Computed values

- Rb5Li6B11O22 (space group C2): r²SCAN+D4 mean atomic volume 12.2 A^3/atom; vs experimental value: volume 12.34 Å³/atom (153 K, diffraction)
- rock-salt HfC (space group Fm-3m): r²SCAN+D4 mean atomic volume 12.4 A^3/atom
- MnPd (space group Pm-3m): DFT-r2SCAN mean atomic volume 14.8 A^3/atom; vs experimental value: volume 15.63 Å³/atom (diffraction)
- Sr(NO3)2 (space group Pa-3): DFT-PBE mean atomic volume 13.8 A^3/atom; vs experimental value: volume 13.09 Å³/atom (diffraction)
- inverse spinel Fe2TiO4 (space group Imma): DFT-r2SCAN mean atomic volume 10.8 A^3/atom; vs experimental value: Fe2TiO4 (Fd-3m): volume 11.14 Å³/atom (diffraction)
- neighborite (NaMgF3): OFR2 mean atomic volume 11.0 A^3/atom; vs experimental value: volume 11.15 Å³/atom (4 K, diffraction)
- Ni2B (space group I4/mcm): MACE-MPA-0 (a learned potential that was trained on PBE), at its own relaxed structure and not DFT's mean atomic volume 8.8 A^3/atom; vs experimental value: volume 8.82 Å³/atom (diffraction)
- rock-salt PbSe (space group Fm-3m): B3LYP mean atomic volume 31.2 A^3/atom; vs experimental value: volume 28.71 Å³/atom (diffraction)